First-principles data

[r²SCAN] cubic AlPd (space group P213): softest optical mode frequency at q = 0 (negative if unstable) = 131.5 cm⁻¹
[HSE] orthorhombic Mo2NbSi6 (space group C222), (001)-plane biaxial strain: +2%, cell clamped out of plane: density of states N(E) averaged over approximately EF ± 0.2 eV = 0.229 states/eV per atom, energy relative to the unstrained structure = 16.07 meV/atom, direction-averaged in-plane stress σip (positive for tension) = 9.018 GPa
[GGA-PBEsol] rhombohedral TaBiBa2O6: theoretical bandgap = 2.5 eV; vs lab value: TaBiBa2O6 (R-3): band gap 3.2 eV (film, 40 nm, optical absorption)
[HSE] rhombohedral ordered AlP0.5Sb0.5 (space group R3m), (0001)-plane biaxial strain: +2.4%, cell clamped out of plane: theoretical direct band gap = 0.920 eV
[HSE] orthorhombic Ag5Zr (space group Cmmm): theoretical bandgap = 0.0 eV
[r²SCAN] orthorhombic MnC4 (space group Pnnm), lattice fixed to that of MnB4 (remark: doubtful; without LO-TO splitting): highest optical phonon frequency at Γ = 1504 cm⁻¹
[HSE] tetragonal RuTi2B2 (space group P4/mbm): theoretical bandgap = 0.0 eV
[rVV10] CaMgK2I6 (space group Pm): bulk modulus B0 = 17 GPa
[r²SCAN] CsBr3 (space group R-3m): εs = 8
[r²SCAN] orthorhombic K3Rb3OS2 (space group Fmm2): softest optical mode frequency at q = 0 (negative if unstable) = -45.07 cm⁻¹, average ε∞ = 3.543, zero-frequency electronic refractive index (directional average) = 1.882
[MACE-MPA-0 (machine-learned potential)] Sr2CaZn2P4 (space group C2/m): aggregate shear-wave velocity VS = 2.915 km/s, Debye temperature derived from elastic moduli = 342.8 K
[GGA-PBEsol] CoNi3Ga4Ge4 (space group I-42m): density of states N(E) averaged over approximately EF ± 0.4 eV = 0.493 states/eV per atom, Hill-averaged shear modulus GH = 59.29 GPa, Hill-averaged Young's modulus = 153.0 GPa, max. Γ phonon freq. (computed cell) = 267.1 cm⁻¹, E_mix (ref. CoGaGe and NiGaGe, both P4/nmm) = 5.786 meV/atom, VRH Poisson's ratio = 0.290
[r2SCAN+rVV10] orthorhombic ordered W0.5Mo0.5S0.5Se1.5 (space group Pmn21): theoretical bandgap = 1.0 eV
[HSE] monoclinic ordered Na0.5Li0.5AuPbTe2 (space group P2): shortest Te nearest-neighbour distance = 2.589 angstrom, longest Te–neighbour distance in the first coordination sphere = 2.591 angstrom
[r2SCAN+D3(BJ)] hexagonal HfVS4 (space group P-6m2), lattice fixed to that of WHfS4: softest optical mode frequency at q = 0 (negative if unstable) = 22.79 cm⁻¹
[rVV10] rhombohedral InBi3S6 (space group R3m): reciprocal of the direction-averaged inverse hole effective mass = 0.705 mₑ, Hill-averaged shear modulus GH = 15.07 GPa, Hill-averaged Young's modulus = 40.04 GPa, stiffness matrix element C11 = 76.88 GPa, stiffness matrix element C12 = 46.83 GPa